DFT results

Ti2NbCN2 [Immm] by PBEsol -> formation energy -1.5 eV/atom
ScYLa2O6 [Pm] by PBEsol (remark: doubtful: it includes the strain energy of another functional's geometry) -> formation energy -3.5 eV/atom
CsKPbO3 [P21/m] by PBE+D3 (remark: doubtful: it includes the strain energy of another functional's geometry) -> formation energy -1.3 eV/atom
ZnMgGe2O6 [R3] by PBE -> formation energy -1.8 eV/atom
Sn3Ag5Pd3Co [P3m1] by PBEsol -> formation energy -0.1 eV/atom
MoNbSe4 [P-3m1] by LDA (remark: doubtful: it includes the strain energy of another functional's geometry) -> formation energy -0.8 eV/atom
CdZrNi2In [Cmmm] by PET-OMat-S (machine-learned potential) -> formation energy -0.2 eV/atom
Sn3HfO8 [P2/m] by rSCAN (remark: doubtful: it includes the strain energy of another functional's geometry) -> formation energy -2.4 eV/atom
HgPdCs2I6 [I4/mmm] by revTPSS (remark: doubtful: it includes the strain energy of another functional's geometry) -> formation energy -0.9 eV/atom
TiHfS4 [Pc] by PBE -> formation energy -1.3 eV/atom
Au3Pd [I4/mmm] by PET-OMAD-S (machine-learned potential) -> formation energy -0.1 eV/atom; vs measured: Au3Pd (alloy, Fm-3m): formation enthalpy -32 kJ/mol (298 K, direct reaction calorimetry)
In2TeSe [Cm] by r²SCAN+D3(BJ) -> formation energy -0.5 eV/atom
AgSnTeSe [R3m] by WC (remark: doubtful: it includes the strain energy of another functional's geometry) -> formation energy -0.2 eV/atom
Pb3SeTe2 [P-3m1] by PBE -> formation energy -0.5 eV/atom
ZrHfSiGeO8 [I-4] by PBE -> formation energy -2.8 eV/atom
Hg3Zn3S4Se2 [P1] by r²SCAN+D3(BJ)-ATM -> formation energy -0.6 eV/atom
Al2Ga3PAs4 [Cm] by PBE -> formation energy -0.4 eV/atom
Sn4VS10 [C2/m] by PBE+D3(BJ) -> formation energy -0.6 eV/atom
β-SrSi2 by r²SCAN+D4 (remark: doubtful: it includes the strain energy of another functional's geometry) -> formation energy -0.4 eV/atom; vs measured: formation enthalpy -120.9 kJ/mol (298 K, Knudsen effusion mass spectrometry and weight loss)
chalcopyrite ZnSiP2 [I-42d] by SevenNet-0 (machine-learned potential) -> formation energy -0.3 eV/atom; vs measured: formation enthalpy -123.9 kJ/mol
GaInN2 [R-3m] by PBEsol -> formation energy 0.1 eV/atom
fluorite-type CoSi2 [Fm-3m] by PBE (remark: doubtful: it includes the strain energy of another functional's geometry) -> formation energy -0.4 eV/atom; vs measured: formation enthalpy -102.9 kJ/mol, or -0.3555 eV/atom
TiWAl [Fmm2] by PBEsol -> formation energy -0.2 eV/atom
Ga4TeSe3 [P3m1] by SevenNet-l3i5+D3(BJ) (machine-learned potential) -> formation energy -0.5 eV/atom
Co4NiCuS8 [F-43m] by r2SCAN -> formation energy -0.5 eV/atom
tetragonal BiOBr [P4/nmm] by r²SCAN+D3(BJ) -> formation energy -1.4 eV/atom; vs measured: formation enthalpy -297 kJ/mol
ZrHfGe2O8 [P422] by MACE-MPA-0 (machine-learned potential) -> formation energy -2.7 eV/atom
PdTi3Si4 [Pm] by PBEsol -> formation energy -0.7 eV/atom
CoVZrSi2 [I-4m2] by r2SCAN (remark: doubtful: it includes the strain energy of another functional's geometry) -> formation energy -0.6 eV/atom
Zn2Mg3O5 [C2/m] by PBE -> formation energy -2.1 eV/atom
CsICl2 [R-3m] by LDA -> formation energy -1.4 eV/atom; vs measured: formation enthalpy -511 kJ/mol (powder, reaction calorimetry with aqueous silver nitrate)
VS2 [P-3m1] by rSCAN (remark: doubtful: it includes the strain energy of another functional's geometry) -> formation energy -1.0 eV/atom